tetragonal ordered Zn0.5Cd0.5O in I-42d, no. 122, under 12 GPa pressure | HSE06 hybrid DFT | calculated minimum direct energy gap 1.543 eV
rhombohedral Cs3Au3P2 in R-3m, no. 166, uniaxial strain ε = +0.75% along [11-20] | HSE06 hybrid DFT | calculated minimum direct energy gap 1.816 eV | strain-induced change in total energy 0.069 meV atom⁻¹ | uniaxial stress (tension positive) 0.089 GPa
wurtzite ZnTe in P6_3mc, no. 186, shear strain of +1.2% between the [11-20] and [0001] directions | HSE06 hybrid DFT | calculated minimum direct energy gap 2.263 eV [measured: ZnTe (P63mc): band gap 2.3 eV (nanostructure, micro-photoluminescence of single nanowires at room temperature)]
NaCdClBr2 in P21/m | TASK | calculated minimum direct energy gap 5.160 eV